* CCsP2Ta2 (P4/mmm, No. 123): PBE theoretical energy gap 0.00 eV
* gamma-H2V: r2SCAN+rVV10 formation energy from the elements -0.26 eV per atom
* 1:2 ordered perovskite Ba3MgNb2O9: r2SCAN net magnetization 0.00 Bohr magnetons per atom
* CuKS4Y2 (Cmcm, No. 63): r2SCAN+rVV10 D_calc 3.79 g/cm³, formation energy ΔEcp relative to the most competing phases -23 meV per atom, cohesive energy Ec 5.20 eV per atom
* Bi2O6Te (Cmce, No. 64): r2SCAN theoretical energy gap 2.04 eV
* LiO5PTi (Pna21, No. 33): DD-r2SCANH difference between the lowest direct and fundamental band gaps (E_dir − Eg) in DD-r2SCANH 0.02 eV
* CuFe2S6 (P21/c), (100) surface, no spin: r2SCAN+rVV10 E_vac − EF 4.67 eV
* Pt5Si2(1 1 -1) slab (C2/c, No. 15): r2SCAN E_surf 1.49 J/m^2
* sinhalite (AlBMgO4): a hybrid's calculation of manganese's light (HSE06 ΔSCF on r2SCAN+U's structure, scaled to measurement) emission energy Eem of Mn²⁺ 1.84 eV
* Br2Cd (R-3m, No. 166): HSE06+D3 net magnetization 0.00 Bohr magnetons per atom
* LaNiSnH (Pnma), (001) surface, no spin: r2SCAN+rVV10 E_vac − EF 2.36 eV
* Pd(100) strained by +2% and exposed to Ag at a flux of 12 ML/s at 400 K: PBE hop and exchange barriers with kinetic Monte Carlo proportion of atoms substituted into the seed layer by exchange 0.0 %
* CsCaZrF7 (Cmcm): r2SCAN net magnetization 0.00 Bohr magnetons per atom
* Mn4Ni5Sb4(1 1 0) slab (P-43m, No. 215): RPBE (remark: on the Mn2Ni3Sb2 side of (110), nearest to Mn and Ni) RPBE activation energy for CO dissociation from the gas phase 1.17 eV, ΔE‡(CO* dissociation, RPBE) 2.56 eV, ETS for CO dissociation in RPBE 1.17 eV, RPBE dissociative adsorption energy of CO (adjacent fragments) -0.60 eV
* AgCl6Cs2Rh (Fm-3m, No. 225): r2SCAN+rVV10 net magnetization 0.00 Bohr magnetons per atom
* CuSbY(1 1 0) slab (F-43m, No. 216): r2SCAN E_vac − EF 3.93 eV
* STF-type SiO2 at 360 K and 8 bar: PBE-D3(BJ) framework energy above the quartz analogue 10.8 kJ/mol per T
* Cl2NbO (C2, No. 5): r2SCAN+rVV10 net magnetization 0.00 Bohr magnetons per atom
* Na2O6SiTe (P-1, No. 2): PBE cell volume per atom 12.0 Å³/atom
* As4O8Th7 (P2/m, No. 10): r2SCAN net magnetization 0.00 Bohr magnetons per atom
* Na2S2O3 (Cmc21): r2SCAN optical dielectric constant calculated with r2SCAN 2.61
* Si2Th3 (P4/mbm, No. 127): r2SCAN net magnetization 0.00 Bohr magnetons per atom
* 3C-SiC (20 µm thick, doping 4e15 cm⁻³): VASP (PBE) voltage at breakdown 739 V, critical electric field 1.02 MV/cm, field for an electron ionization rate of 10⁴ cm⁻¹ 1.08 MV/cm
* B2 CdLa: PBE D_calc 6.82 g/cm³, cohesive energy Ec 2.82 eV per atom, density of states at the Fermi level 1.40 per eV per atom
* OPb2S (P4/nmm, No. 129): HSE06+D3 theoretical energy gap 2.01 eV
* KNdO6Ti2 (P2/m, No. 10): r2SCAN cell volume per atom 15.2 Å³/atom
* Br5InSeTi (P2/m, No. 10): r2SCAN+rVV10 cell volume per atom 29.3 Å³/atom
* BMoS3 (P-3m1, No. 164): r2SCAN+D4 formation energy from the elements -0.77 eV per atom
* TaTc(1 1 0) slab (Pm-3m, No. 221): r2SCAN+rVV10 E_vac − EF 4.79 eV
* GeHoPd (Imm2, No. 44): r2SCAN D_calc 9.98 g/cm³, formation energy ΔEcp relative to the most competing phases -55 meV per atom, density of states at the Fermi level 0.35 per eV per atom
* Cl4Na2Zn (Fd-3m, No. 227): HSE06 theoretical energy gap 5.70 eV
* Co2P2Tb (I4/mmm, No. 139): r2SCAN D_calc 8.18 g/cm³, density of states at the Fermi level 0.40 per eV per atom